DFT results

## Nd1 O8 Tl1 V2 (space group #126)
PBE+U results
volume: 12.7 Å³/atom

## GeSi5N8 (space group I-4), +2.25% biaxial strain in the (100) plane
GFN1-xTB (tight binding) results
energy relative to the unstrained cell: 9.296 meV/atom
mean in-plane stress, positive in tension: 6.167 GPa

## Hf2SnO6 (space group P-3m1)
PBEsol results
formation energy: -2.84 eV/atom

## Ag1 O3 Ru1 (space group #227)
LDA results
lattice constant a: 9.887 Å
density: 7.063 g/cm³
mean distance to the nearest neighbour: 2.012 Å

## Ba4 Ca1 O5 (space group #139), (100) biaxial strain, ε = +0.8%
PET-OMat-S+D3(BJ) (machine-learned potential) results
energy relative to the unstrained cell: 1.044 meV/atom
mean in-plane stress, positive in tension: 0.982 GPa

## wurtzite InN
rSCAN results
shear modulus (Hill average): 60.09 GPa
Young's modulus (Hill average): 158.1 GPa
elastic constant C11: 231.4 GPa
elastic constant C12: 114.9 GPa
elastic constant C13: 90.05 GPa
elastic constant C33: 236.0 GPa
observed: C12 104 GPa (298 K); InN (P63mc): C11 225 GPa (film, grazing-incidence inelastic x-ray scattering), C13 108 GPa (film, grazing-incidence inelastic x-ray scattering), C33 265 GPa (film, grazing-incidence inelastic x-ray scattering)

## Sc2Ge2Te5 (space group P-3m1)
rev-vdW-DF2 results
volume: 28.5 Å³/atom

## SnGeSSe, sheet, +2% uniaxial strain along a shortest lattice vector
HSE06@PBE results
calculated band gap: 1.53 eV

## Ba1 H3 Li1 (space group #221)
SevenNet-0+D3(BJ) (machine-learned potential) results
bulk modulus: 44 GPa

## M-YTaO$_{4}$
PBEsol results
energy relative to the P2/c structure: 5.85 meV/atom

## CoNi3Si8 (space group Pm-3m)
PBE results
formation energy: -0.41 eV/atom

## Fe6 Ge3 Lu1 Si3 (space group #187), [0001] axis strained by +2.4%, remaining dimensions unchanged
PBEsol results
mean distance to the nearest neighbour: 2.468 Å
shortest distance from Lu to its first shell of neighbours: 2.754 Å
longest distance from Lu to its first shell of neighbours: 3.156 Å

## Ni1 Pd1 Ru6 Si4 (space group #6)
MACE-MPA-0 (machine-learned potential) results
lowest optical phonon at the zone centre (negative if imaginary): 99.09 cm⁻¹

## Al1 B2 Ga1 N4 (space group #38), [100] axis strained uniaxially by +2%
PBEsol results
volume: 8.3 Å³/atom

## 2H-SiGe
GFN1-xTB (tight binding) results
longitudinal speed of sound in a polycrystal: 5.903 km/s
transverse speed of sound in a polycrystal: 3.222 km/s
elastic Debye temperature: 375.4 K

## Ga5 In1 Se1 Te5, nanosheet, under an in-plane biaxial strain of +1.5%
RPBE results
remark: doubtful
electron affinity: 3.98 eV

## As2 Ce1 In2 (space group #164)
PET-OMat-S (machine-learned potential) results
lowest optical phonon at the zone centre (negative if imaginary): 61.23 cm⁻¹

## Al1 Ga2 Sb3 (space group #44), pressure: 3 GPa
PET-MAD-S 1.6+D3(BJ) (machine-learned potential) results
volume: 27.2 Å³/atom

## In3Na5O4 (space group Pmm2), +0.5% uniaxial strain along [010]
r2SCAN results
remark: doubtful
density of states within about 0.4 eV of the Fermi level: 0.117 states/eV per atom

## Cu3 Nb1 S2 Se2 (space group #35), (001) biaxial strain, ε = -0.5%
LDA results
hole mass (harmonic mean over directions): 0.637 m_e

## Cd2 S1 Te1 (space group #156)
PET-OMat-S (machine-learned potential) results
volume: 31.0 Å³/atom

## Fe1 S1 (space group #225)
PBE+D2 results
remark: not the ground state
magnetic moment: 1.55 μB/atom

## Cu1 Na2 Nb1 O4 (space group #187)
PBE results
volume: 13.8 Å³/atom

## CsCl-type RuSi (space group #221), (110) biaxial strain, ε = +1.5%
r2SCAN results
remark: without LO-TO splitting
highest zone-center phonon: 255 cm-1